Calculated properties

According to r²SCAN, ZnPd2Mg3 [Cmmm, No. 65] (fixed Mg3Au2Zn cell) has an electronic density of states near the Fermi level (within about 0.2 eV) of 0.305 states/eV per atom.

At the PET-OMAD-S (machine-learned potential) level, Cd4MgSTe4 [Cm] shows a bulk modulus B of 42 GPa.

At the r2SCAN+rVV10 level, V2WHf2Se10 [P-3m1, No. 164] shows a formation energy from the elements of -0.97 eV per atom.

According to SG4, Zr2Pt2GaAl [P-6m2] (+2.25% shear strain between [1-100] and [0001]) has an electronic density of states near the Fermi level (within about 0.2 eV) of 0.545 states/eV per atom, a ΔE vs. the undeformed cell of 1.065 meV/atom and a shear stress τ of 0.969 GPa.

At the HSE06 level, C10H10At2N2Pd [C2/m] (remark: doubtful) shows a me* of 0.49 m_0.

At the mBEEF level, PtNi2Ti [P4/mmm, No. 123] shows an electronic density of states near the Fermi level (within about 0.2 eV) of 0.261 states/eV per atom and an average vF of 2.793 10⁵ m/s.

At the LDA level, MnMgTeO6 [P312, No. 149] (pressure: 6 GPa) (remark: not the ground state) shows a magnetization M of 0.33 μ_B/atom.

According to r2SCAN0, NbZnLaPbO6 [R3, No. 146] has a calculated smallest direct gap of 5.497 eV.

According to PBEsol, V2TaHfO6 [R3, No. 146] (remark: not the ground state; doubtful: it relaxed to a cell whose proportions differ from the given one's by over 8%) has an electronic density of states near the Fermi level (within about 0.2 eV) of 0.439 states/eV per atom, a spin polarisation of the electronic states near the Fermi level of 46.83 % and a max. atomic spin moment ms of 1.808 Bohr magnetons.

At the r²SCAN level, AlVZnO4 [Imma, No. 74] (treated as non-magnetic) shows an electronic density of states near the Fermi level (within about 0.4 eV) of 0.597 states/eV per atom and a total energy referenced to the ferromagnetically initialised calculation of 1012 meV per V atom.

At the SevenNet-0 (machine-learned potential) level, VCo2Si3 [R3m] (+1% uniaxial strain along [0001]) shows a cell volume per atom of 13.3 Å^3/atom.

At the B3PW91 level, MnC2N2S2 [C2/m, No. 12] (moments aligned in the same direction) shows a calculated bandgap of 3.38 eV. Experiment gives MnC2N2S2 (C2/m) a band gap of 4.2 eV (powder, diffuse reflectance).